| crystal | space group | system | measured | functional | remark | result |
|---|---|---|---|---|---|---|
| Lu2ScAlO6 | R-3, #148 | - | - | DFT (PBEsol) | - | average electron effective mass 0.53 m0 |
| niccolite (NiAs) | - | -1% biaxial strain parallel to (0001) | - | DFT (PBEsol) | - | DOS within ~0.2 eV of EF 0.528 states/eV per atom; E_strain 2.197 meV/atom; average of the two in-plane principal stresses (tension taken as positive) -2.554 GPa |
| CdI2 | - | freestanding sheet | - | DFT (PBEsol) | - | E_vac − E_CBM 3.85 eV |
| Li2CoTiO4 | P1, #1 | Cm atomic arrangement | - | DFT (PBE) | - | total magnetic moment per atom 0.38 μB per atom |
| ordered Sn1.5Ge1.5N4 | R-3m, #166 | - | - | DFT (PBEsol) | - | mh* (harmonic average over directions) 0.682 m0 |
| MgSnO2 | Cm | - | - | DFT (PBE) | - | density 4.450 g cm⁻³; mean NN distance 1.988 Å; lattice parameter a 11.97 Å; b lattice parameter 3.366 Å; lattice parameter c 10.22 Å; lattice angle β of the conventional cell 107.8 ° |
| PdCo5 | P-6m2, #187 | - | - | DFT (PBEsol) | - | total magnetic moment per atom 1.44 μB per atom |
| Zr2Nb3N5 | R-3m, #166 | - | - | r2SCAN meta-GGA | doubtful | DOS within ~0.2 eV of EF 0.447 states/eV per atom |
| SnO | - | sheet, on the lattice of PbO | - | HSE06@PBE | - | E_vac − E_CBM 2.58 eV |
| ScCl3 | R-3, #148 | +4.5% biaxial strain parallel to (0001) | - | r²SCAN+rVV10 | doubtful | average electron effective mass 7.93 m0 |
| Zr2MoN3 | P-3m1, #164 | - | - | PET-MAD-S 1.6 (machine-learned potential) | - | incompressibility 237 GPa |
| delta-NbN | - | - | bulk modulus 348 GPa | AM05 | - | incompressibility 335 GPa |
| CaCu3Sn4O12 | Im-3, #204 | - | - | DFT (PBE) | - | cell volume per atom 11.7 Å³/atom |
| SnGeSi6 | R3m | +2.4% biaxial strain in the (0001) plane | - | DFT (PBE) | without LO-TO splitting | ω_max(Γ) 454 1/cm |
| NaLaTi2O6 | Fm-3m, #225 | - | - | MACE-MPA-0 (machine-learned potential) | - | cell volume per atom 11.9 Å³/atom |
| InAl5P2As4 | Pmm2, #25 | -2.4% biaxial strain parallel to (010) | - | GFN1-xTB (tight binding) | - | cell volume per atom 21.7 Å³/atom |
| GaSe | - | sheet | - | DFT (PBEsol) | - | ionization energy 5.88 eV |
| hcp Mg | P63/mmc, #194 | +3% biaxial strain parallel to (10-10) | - | DFT (PBEsol) | - | min. optical phonon freq. at Γ (imag. as negative) 112.8 1/cm |
| Na2TaNbO6 | P4/mmm | at 12 GPa | - | DFT (PBEsol) | - | calculated energy gap 1.78 eV |
| Ti4CN3 | Pm-3m, #221 | at 2.5 GPa | - | PET-MAD-S 1.6 (machine-learned potential) | - | min. optical phonon freq. at Γ (imag. as negative) 218.1 1/cm |
| GeSb2Te4 | - | freestanding sheet | - | DFT-LDA | - | ionization energy 5.01 eV |
| TaRuCN | P3m1, #156 | - | - | DFT (PBE) | - | DOS within ~0.2 eV of EF 0.616 states/eV per atom; ⟨vF⟩ 3.069 10⁵ m/s |
| RhCo | Fd-3m, #227 | - | - | MACE-MPA-0 (machine-learned potential) | - | E_f 0.08 eV atom⁻¹ |
| Mn3PF12 | Im-3m, #229 | - | - | PBE+U | - | max. atomic spin moment ms 4.460 Bohr magnetons |